Within PBEsol+D3, NaLiB2C2 (P-6m2, no. 187) (+3% [0001] uniaxial strain, lateral dimensions fixed) is found to have a calculated band gap of 0.52 eV.

BaCuPSe4 (I-4, no. 82) (using the BaCuPS4 cell parameters) was studied in r2SCAN0, where its calculated band gap equals 2.99 eV.

Within hybrid DFT (HSE06), FeSbO4 (I4_1md, no. 109) ((001) in-plane biaxial strain of -1.2%) is found to have a calculated band gap of 2.85 eV.

Within DFT (LDA), MnCoPtAl (F-43m, no. 216) is found to have a calculated band gap of 0.00 eV.

InAlAs2 (P3m1, no. 156) ((11-20) in-plane biaxial strain of -1%) was studied in hybrid DFT (HSE06), where its calculated band gap equals 1.45 eV.

Within B3PW91, CsSbSeTe (R3m, no. 160) is found to have a calculated band gap of 1.61 eV.

Zr2WTi2C5 (R-3m) (at 8 GPa) was studied in HSE12s, where its calculated band gap equals 0.00 eV.

Rh2Pt4In7Sn (Pm, no. 6) was studied in DFT-PBEsol, where its calculated band gap equals 0.00 eV.

tetradymite-type Sb2SeTe2 (sheared by +1.8% between the [1-100] and [0001] axes) was studied in HSE06+D3, where its calculated band gap equals 0.27 eV. When unstrained Sb2SeTe2 (R-3m) is measured, the band gap is 0.34 eV (296 K, optical transmission).

Within AM05, PdNi3Au3In3 (P3m1, no. 156) ((0001) in-plane biaxial strain of -1.6%) is found to have a calculated band gap of 0.00 eV.

Cs2GeClBr3 (Immm, no. 71) was studied in DFT (r2SCAN), where its calculated band gap equals 1.51 eV.

Pd9AgBi2 (P4/mmm, no. 123) (under an applied pressure of 8 GPa) was studied in r2SCAN+SOC, where its calculated band gap equals 0.00 eV.